DFT results

compound, symmetry, system, method, remark, result, measured
pyrophanite (MnTiO3), R-3, -, HSEsol, -, ΔE_f -2.83 eV atom⁻¹, formation enthalpy = -1355.6 kJ/mol (298 K)
NaTl-type LiIn, -, -, PBE0, -, Θ_D 259 K, -
CsYTe3O8, R-3, at the r²SCAN equilibrium geometry, PBE0, -, calculated min. direct gap 5.46 eV, -
cubic BSb, -, at the r²SCAN equilibrium geometry, G₀W₀@r2SCAN, -, calculated bandgap 1.31 eV, -
D019 LaAl3, -, -, "PET-OMATPES (a learned potential that was trained on r2SCAN), at its own relaxed structure and not DFT's", -, V/N 22.5 Å3/atom, -
NaInTe2, I4/mcm, -, r2SCAN+rVV10, -, a-axis lattice constant 8.279 Å; lattice parameter c 7.198 Å, a = 8.33 Å
zinc-blende HgSe, F-43m, -, DFT-r2SCAN, -, aggregate shear modulus 13.7 GPa; E (polycrystalline average) 37.7 GPa; C11 59.7 GPa; C12 45.5 GPa; C13 45.5 GPa; C33 59.7 GPa, "shear modulus = 14.8 GPa (isotropic average of measured elastic constants), C11 = 62.2 GPa (ultrasonic wave velocities), C12 = 43.1 GPa (at 300 K, by pulse-echo sound-velocity measurements)"
Na2Ti3O7, P21/m, at the r²SCAN equilibrium geometry, LC-ωPBE, -, calculated min. direct gap 10.32 eV, "optical gap = 3.7 eV (pristine, undoped, UV-vis diffuse reflectance)"
GdAs, Fm-3m, -, r2SCAN+rVV10, -, a-axis lattice constant 5.862 Å, a = 5.864 Å
Rb(H2SeO3)(HSeO3), P212121, -, DFT-HSE06, -, calculated bandgap 5.78 eV, "optical gap = 4.84 eV (single crystal, 293 K, optical absorption edge)"
ErPdSb, F-43m, -, vdW-DF3-opt2, -, ΔE_f -1.11 eV atom⁻¹, -
1T-TiSe2, -, -, HSEsol, "the same as without the splitting, since it is a metal in HSEsol", highest Γ phonon frequency (with NAC) 328 1/cm, -